First-principles data

- pseudowollastonite-type SrSiO₃, -1% biaxial strain in the (010) plane: GGA-PBEsol volume 15 Å³ per atom [lab value: unstrained SrSiO3 (C2/c): volume = 14.87 Å³/atom (293 K, diffraction)]
- RbPbCl3 (space group R-3): GGA-PBEsol volume 35 Å³ per atom
- Zr₂N₂Te (space group Immm): PET-OMat-S (machine-learned potential) volume 20 Å³ per atom
- CoIr (space group Pm3̄m): DFT-LDA (remark: not the ground state) volume 12 Å³ per atom
- Hg2ZnSTe2 (space group I-4m2): optPBE-vdW volume 31 Å³ per atom
- CBr₄ (space group Cmc2₁): optB88-vdW volume 27 Å³ per atom [lab value: CBr4 (C2/c): volume = 31.88 Å³/atom (diffraction)]
- Nb5Bi (space group Cmmm): GGA-PBEsol volume 18 Å³ per atom
- Mg₃Ti₅ (space group Cmmm): HSE06 hybrid DFT volume 18 Å³ per atom